[PET-OMat-S (machine-learned potential)] intermetallic Ti4NiCu3Al4 in Pm, no. 6, +1.5% biaxial strain in the (001) plane: cell volume per atom = 14.9 Å³/atom
[HSE06@PBE] C1 Mg2 Na2 S1 in P4mm, no. 99: calculated bandgap energy = 1.36 eV
[PET-OMat-S (machine-learned potential)] MnNiP (manganese nickel phosphide) in P-62m, no. 189, +1.6% biaxial strain in the (0001) plane, other dimensions held: strain energy E_s = 5.568 meV/atom, mean in-plane normal stress in the tension-positive convention = 4.673 GPa
[PBE+D3(BJ)] Mo1 Se2 Te2 W1 in P3m1, no. 156, +0.75% biaxial strain in the (0001) plane (remark: doubtful): ε_s = 16.7
[LAK] WMo3S8 in P-6m2, -0.5% biaxial strain in the (0001) plane: calculated bandgap energy = 0.95 eV
[PET-MAD-S 1.6 (machine-learned potential)] Ag2KInF6 in Fm-3m (remark: without LO-TO splitting): highest-frequency Γ mode without LO–TO splitting = 580 cm⁻¹
[DFT (LDA)] Al3PAs2 in P3m1: m_e* = 0.31 mₑ
[DFT-PBE] Tl3NbSe4 (thallium niobium selenide) in I-43m, no. 217: cell volume per atom = 32.5 Å³/atom
[DFT-r2SCAN] HfSiO4 (hafnium orthosilicate) in P21, no. 4: cell volume per atom = 20.1 Å³/atom [expt.: HfSiO4 (I41/amd): volume = 10.73 Å³/atom (diffraction)]
[DFT-PBEsol] BaSnZr2O6 (barium tin zirconium oxide) in P4/mmm, no. 123: cell volume per atom = 14.4 Å³/atom
[PBE+U] Na2LiNiO3 (sodium lithium nickel oxide) in P42/mnm, no. 136: formation enthalpy = -1.47 eV per atom
[MACE-MPA-0 (machine-learned potential)] Ge2 Hf1 O6 Si1 in P4/mmm, no. 123 (remark: without LO-TO splitting): highest-frequency Γ mode without LO–TO splitting = 963 cm⁻¹